Simulation summary

When WMoIr2Co4 (Amm2) is calculated with AM05, the net magnetic moment is 0.20 μB/atom.
When CsRbOsO4 (I-4, tetragonal) (I-4-ordered, unlike-pair fraction 78%) is calculated with DFT (PBEsol), the formation energy is -1.41 eV/atom.
When MnCoF6 (R-3, rhombohedral) is calculated with DFT (PBEsol), the volume is 11.5 Å³/atom.
When Co2Pt (C2/m, monoclinic) (moments alternating up-down-up-down) is calculated with DFT (PBEsol), the net magnetic moment is 0.00 μB/atom.
When MnPtCoAl (F-43m, cubic) is calculated with DFT (LDA), the computed band gap is 0.00 eV.
When Y6As2Sb3Bi (C2/m) (-1.5% biaxial strain in the (001) plane) is calculated with hybrid DFT (HSE06), the density of states within about 0.4 eV of the Fermi level is 0.096 states/eV per atom.
We ran OFR2 on CoNi5 (C2/m, monoclinic) and found that its density of states within about 0.2 eV of the Fermi level is 1.162 states/eV per atom, its spin polarisation near the Fermi level is -73.34 % and its largest spin moment on one atom is 1.757 μB.
When In3B2Sb5 (I-4m2, tetragonal) is calculated with r2SCAN+D3(BJ), the density of states within about 0.2 eV of the Fermi level is 0.087 states/eV per atom.
We ran PET-OMAD-S (machine-learned potential) on Ta8Hg (I4/mmm, tetragonal) and found that its formation energy is 0.06 eV/atom.
We ran DFT (r2SCAN) on niobium diarsenide (C2/m, monoclinic) (initial space group C2/m) and found that its shortest distance from Nb to another atom is 2.670 Å.
We ran HSE06+D3 on monoclinic benzene (C6H6) (P21/c) (at 1 GPa) and found that its computed smallest direct gap is 5.332 eV.
We ran TASK on Mn3FeCo4 (P4/mmm, tetragonal) and found that its density of states within about 0.2 eV of the Fermi level is 0.651 states/eV per atom, its spin polarisation near the Fermi level is -44.88 % and its largest spin moment on one atom is 3.380 μB.
When Fe3CoNi4 (P4/mmm, tetragonal) is calculated with OFR2 (remark: doubtful: it includes the strain energy of another functional's geometry), the formation energy is -0.05 eV/atom.
When TaNiGa (P-62m, hexagonal) (-2% (0001) biaxial strain) is calculated with DFT (r2SCAN), the lattice constant a is 6.168 Å, the lattice constant c is 3.783 Å, the density is 12.37 g/cm³, the mean distance to the nearest neighbour is 2.439 Å, the shortest distance from Ga to its first shell of neighbours is 2.349 Å and the longest distance from Ga to its first shell of neighbours is 2.446 Å.
We ran rMS-RPBEl on PtAuBi2 (P-3m1) and found that its computed band gap is 0.00 eV.
We ran HSE06+D3(BJ) on AsSe2 (R-3m, rhombohedral) (at the lattice parameters of SbSe2) and found that its computed band gap is 0.00 eV.
When NiInGaTe4 (I-4, tetragonal) is calculated with MACE-MPA-0 (machine-learned potential), the volume is 31.1 Å³/atom.
We ran evGW0@r2SCAN on Ag6AsPO8 (R3, rhombohedral) (-1.5% (10-10) biaxial strain) and found that its computed band gap is 1.85 eV.
We ran SevenNet-l3i5 (machine-learned potential) on La2PtSb2 (P63/mmc, hexagonal) and found that its elastic constant C44 is 28.34 GPa, its Poisson's ratio (Hill average) is 0.352, its longitudinal speed of sound in a polycrystal is 3.445 km/s, its transverse speed of sound in a polycrystal is 1.648 km/s and its elastic Debye temperature is 178.0 K.
We ran vdW-DF-C09 on tantalum diphosphide (P6/mmm, hexagonal) and found that its density of states within about 0.2 eV of the Fermi level is 0.640 states/eV per atom and its mean Fermi velocity is 6.980 10⁵ m/s.
When TaRh3Co3Al (Amm2) is calculated with DFT (PBEsol), the lowest optical phonon at the zone centre (negative if imaginary) is 92.77 cm⁻¹.
We ran DFT (r2SCAN) on Pb2Hg4SSe5 (P3m1, trigonal) and found that its median energy of the optical transitions is 3.366 eV.
We ran rigid-ion Morse (force field) on Sr2ZrTiO6 (C2/m, monoclinic) (remark: without LO-TO splitting) and found that its highest zone-center phonon frequency is 914 cm-1.
We ran SevenNet-0 (machine-learned potential) on Ti3PbO (Pm-3m, cubic) and found that its bulk modulus is 186 GPa.
When Co3Ga (Fm-3m) is calculated with vdW-DF-cx, the density of states within about 0.2 eV of the Fermi level is 1.291 states/eV per atom, the mean Fermi velocity is 2.099 10⁵ m/s, the spin polarisation near the Fermi level is -65.65 % and the largest spin moment on one atom is 1.624 μB.
We ran rVV10 on ordered PtSe1.2Te0.8 (P-3m1, trigonal) and found that its formation energy is -0.33 eV/atom.
When TiCuB (R-3m, rhombohedral) is calculated with DFT (PBEsol), the density of states within about 0.2 eV of the Fermi level is 0.530 states/eV per atom and the energy relative to the P-3m1 structure is 14.59 meV/atom.
We ran SevenNet-0 (machine-learned potential) on SrBiPO6 (P312, trigonal) and found that its formation energy is -1.77 eV/atom.
When Cu2VAlO4 (P-3m1) is calculated with CHGNet 0.3.0 (machine-learned potential) (remark: without LO-TO splitting), the highest zone-center phonon frequency is 665 cm-1.
We ran DFT (r2SCAN) on Ti2Cu (Fd-3m, cubic) (remark: doubtful: it includes the strain energy of another functional's geometry) and found that its formation energy is -0.06 eV/atom. As measured, Ti2Cu (I4/mmm) has a formation enthalpy of -24.6 kJ/mol, or -0.08499 eV/atom (calorimetry).
We ran r2SCAN+rVV10 on CrPd2O6 (C2/m) (spins ferromagnetic) and found that its net magnetic moment is 0.22 μB/atom.
When NaSrHgBi (F-43m) (-4.5% biaxial strain in the (001) plane) is calculated with hybrid DFT (HSE06), the computed band gap is 0.43 eV.